Computed values

r2SCAN+rVV10 run on I1 Te3 Zr2 (space group P6₃mc) finished: maximum on-site magnetic moment = 0.47 Bohr magnetons, Js = 0.06 T, absolute value of the spin polarization at EF = 7 %, energy of the lowest non-ferromagnetic order relative to the ferromagnetic state = -0.1 meV per magnetic atom
DFT-r2SCAN run on cubic Laves phase LaFe₂ finished: maximum on-site magnetic moment = 2.67 Bohr magnetons, Js = 0.89 T, absolute value of the spin polarization at EF = 64 %, energy of the lowest non-ferromagnetic order relative to the ferromagnetic state = 42 meV per magnetic atom
r2SCAN+U run on Ba₂MnO₄F₂·H₂O (space group P4̄2₁m) (remark: the magnetic order is undecided) finished: maximum on-site magnetic moment = 0.84 Bohr magnetons, Js = 0.00 T, energy of the lowest non-ferromagnetic order relative to the ferromagnetic state = -1 meV per magnetic atom
DFT-r2SCAN run on Cu3 Fe3 Ge2 S10 (space group P1) finished: maximum on-site magnetic moment = 3.43 Bohr magnetons, Js = 0.00 T, energy of the lowest non-ferromagnetic order relative to the ferromagnetic state = -338 meV per magnetic atom
r2SCAN+U run on Ba1 F5 Mo1 (space group C2/c) finished: maximum on-site magnetic moment = 1.71 Bohr magnetons, Js = 0.00 T, energy of the lowest non-ferromagnetic order relative to the ferromagnetic state = -5 meV per magnetic atom
DFT-r2SCAN run on LuCo4In (space group F-43m) finished: maximum on-site magnetic moment = 1.83 Bohr magnetons, Js = 0.87 T, absolute value of the spin polarization at EF = 57 %; vs experiment: saturation moment per atom 0.5717 μB (single crystal, 5 K, SQUID magnetometry)
DFT-r2SCAN run on Mo1 Nb1 O4 (space group I4₁md) finished: maximum on-site magnetic moment = 1.44 Bohr magnetons, Js = 0.00 T, energy of the lowest non-ferromagnetic order relative to the ferromagnetic state = -38 meV per magnetic atom
r2SCAN+rVV10 run on Fe1 H1 O5 Rh2 (space group Imm2) finished: maximum on-site magnetic moment = 3.49 Bohr magnetons, Js = 0.00 T, energy of the lowest non-ferromagnetic order relative to the ferromagnetic state = -366 meV per magnetic atom
r2SCAN+U run on Cr1 Ga1 O6 W1 (space group P321) finished: maximum on-site magnetic moment = 2.44 Bohr magnetons, Js = 0.00 T, energy of the lowest non-ferromagnetic order relative to the ferromagnetic state = -3 meV per magnetic atom
r2SCAN+U run on Fe1 O2 (space group Pa3̄) (remark: the magnetic order is undecided) finished: maximum on-site magnetic moment = 3.91 Bohr magnetons, Js = 0.00 T
DFT-r2SCAN run on As2 Co1 Eu1 Ir1 (space group I4̄m2) finished: maximum on-site magnetic moment = 6.81 Bohr magnetons, Js = 0.00 T, absolute value of the spin polarization at EF = 0.0 %, energy of the lowest non-ferromagnetic order relative to the ferromagnetic state = -27 meV per magnetic atom
DFT-r2SCAN run on Cs3 Cu1 O3 (space group Imm2) finished: maximum on-site magnetic moment = 0.76 Bohr magnetons, Js = 0.00 T, energy of the lowest non-ferromagnetic order relative to the ferromagnetic state = -1 meV per magnetic atom
DFT-HSE06 run on MnCO3 (space group R3) finished: maximum on-site magnetic moment = 4.33 Bohr magnetons, Js = 0.00 T, energy of the lowest non-ferromagnetic order relative to the ferromagnetic state = -12 meV per magnetic atom; vs experiment: MnCO3 (calcite, R-3c): ordered moment 5 μB (for Mn)
DFT-r2SCAN run on Ni1 Sr6 Zn3 (space group Immm) finished: maximum on-site magnetic moment = 0.17 Bohr magnetons, Js = 0.01 T, absolute value of the spin polarization at EF = 5 %, energy of the lowest non-ferromagnetic order relative to the ferromagnetic state = 0.0 meV per magnetic atom
r2SCAN+U run on Fe3 Mg1 Mn2 O8 (space group Cm) finished: maximum on-site magnetic moment = 3.99 Bohr magnetons, Js = 0.45 T, energy of the lowest non-ferromagnetic order relative to the ferromagnetic state = -97 meV per magnetic atom
DFT-r2SCAN run on As3 Cs1 Mg2 Mn2 (space group P4mm) finished: maximum on-site magnetic moment = 4.08 Bohr magnetons, Js = 0.00 T, energy of the lowest non-ferromagnetic order relative to the ferromagnetic state = -330 meV per magnetic atom
r2SCAN+rVV10 run on Mn3 Rb2 Te4 (space group P4₂/mcm) finished: maximum on-site magnetic moment = 4.31 Bohr magnetons, Js = 0.00 T, energy of the lowest non-ferromagnetic order relative to the ferromagnetic state = -242 meV per magnetic atom
DFT-r2SCAN run on Au1 Eu1 Si1 (space group Imm2) finished: maximum on-site magnetic moment = 6.81 Bohr magnetons, Js = 1.29 T, absolute value of the spin polarization at EF = 71 %, energy of the lowest non-ferromagnetic order relative to the ferromagnetic state = 17 meV per magnetic atom
DFT-r2SCAN run on Ce1 Ga1 In6 (space group Fm3̄m) finished: maximum on-site magnetic moment = 0.97 Bohr magnetons, Js = 0.07 T, absolute value of the spin polarization at EF = 26 %, energy of the lowest non-ferromagnetic order relative to the ferromagnetic state = 9 meV per magnetic atom
DFT-r2SCAN run on scheelite EuAsO₄ (remark: the magnetic order is undecided) finished: maximum on-site magnetic moment = 5.97 Bohr magnetons, Js = 0.95 T, energy of the lowest non-ferromagnetic order relative to the ferromagnetic state = 0.0 meV per magnetic atom
r2SCAN+rVV10 run on Cs4Cu3O4 (space group I4/mmm) finished: maximum on-site magnetic moment = 0.62 Bohr magnetons, Js = 0.00 T, energy of the lowest non-ferromagnetic order relative to the ferromagnetic state = -19 meV per magnetic atom
DFT-r2SCAN run on Eu1 O5 Ti1 Y1 (space group P2₁/m) (remark: the magnetic order is undecided) finished: maximum on-site magnetic moment = 5.95 Bohr magnetons, Js = 0.64 T, energy of the lowest non-ferromagnetic order relative to the ferromagnetic state = 0.0 meV per magnetic atom
r2SCAN+U run on orthorhombic perovskite NaUO₃ finished: maximum on-site magnetic moment = 0.92 Bohr magnetons, Js = 0.00 T, energy of the lowest non-ferromagnetic order relative to the ferromagnetic state = -11 meV per magnetic atom; vs experiment: ordered moment 0.2 μB (for U, low-temperature neutron powder diffraction)
r2SCAN+U run on Br6 Cr1 V1 (space group Fdd2) finished: maximum on-site magnetic moment = 2.93 Bohr magnetons, Js = 0.26 T, energy of the lowest non-ferromagnetic order relative to the ferromagnetic state = 2 meV per magnetic atom
DFT-r2SCAN run on B1 Fe4 Ir4 (space group P4/mmm) finished: maximum on-site magnetic moment = 3.18 Bohr magnetons, Js = 0.00 T, absolute value of the spin polarization at EF = 0.0 %, energy of the lowest non-ferromagnetic order relative to the ferromagnetic state = -87 meV per magnetic atom
DFT-PBE run on YF2 (space group Fm-3m) finished: maximum on-site magnetic moment = 0.22 Bohr magnetons, Js = 0.23 T, absolute value of the spin polarization at EF = 22 %, energy of the lowest non-ferromagnetic order relative to the ferromagnetic state = 43 meV per magnetic atom
DFT-r2SCAN run on Ga1 Hf1 Rh2 (space group Fm3̄m) finished: maximum on-site magnetic moment = 0.19 Bohr magnetons, Js = 0.08 T, absolute value of the spin polarization at EF = 19 %, energy of the lowest non-ferromagnetic order relative to the ferromagnetic state = 2.6 meV per magnetic atom
DFT-PBE run on Cl6 Rb2 V1 (space group I4/mmm) finished: maximum on-site magnetic moment = 0.90 Bohr magnetons, Js = 0.04 T, absolute value of the spin polarization at EF = 100 %, energy of the lowest non-ferromagnetic order relative to the ferromagnetic state = 1 meV per magnetic atom
DFT-r2SCAN run on Ca4 Eu1 O5 (space group I4/mmm) (remark: the magnetic order is undecided) finished: maximum on-site magnetic moment = 6.58 Bohr magnetons, Js = 0.57 T, absolute value of the spin polarization at EF = 95 %, energy of the lowest non-ferromagnetic order relative to the ferromagnetic state = 0.0 meV per magnetic atom
r2SCAN+rVV10 run on Cd2 Fe2 Mn5 S10 (space group P1̄) finished: maximum on-site magnetic moment = 4.24 Bohr magnetons, Js = 0.00 T, energy of the lowest non-ferromagnetic order relative to the ferromagnetic state = -99 meV per magnetic atom
r2SCAN+rVV10 run on Mn1 N1 Ni3 (space group Pmmm) finished: maximum on-site magnetic moment = 3.94 Bohr magnetons, Js = 0.00 T, absolute value of the spin polarization at EF = 0.0 %, energy of the lowest non-ferromagnetic order relative to the ferromagnetic state = -62 meV per magnetic atom
r2SCAN+U run on Au1 F6 Ni1 (space group P1̄) (remark: the magnetic order is undecided) finished: maximum on-site magnetic moment = 1.74 Bohr magnetons, Js = 0.00 T